DFT results

## EuZnSi in P63/mmc, (0001) facet
r²SCAN results
workfunction: 1.98 eV

## FeGa2O4 in Imma
r²SCAN+U results
mass density: 5.90 g/cc
energy relative to competing phases: 17 meV atom⁻¹

## Zr2ZnAs in P21/m
r²SCAN results
bulk modulus B: 130 GPa

## Hf2TiN3 in I4/mmm
r²SCAN results
bulk modulus B: 276 GPa

## K2Cu(CO3)2 in Fdd2
r²SCAN results
atomic volume: 14.0 Å3/atom
experiment: volume 14.11 Å³/atom (diffraction)

## CaAl2As2O7 in R32, (10-11) facet
r²SCAN results
γ_surf: 0.81 J m⁻²

## ClF3 in Pnma
HSE results
computed direct band gap: 4.90 eV

## GdCr2Ge2C in P4/mmm
r²SCAN results
atomic volume: 14.9 Å3/atom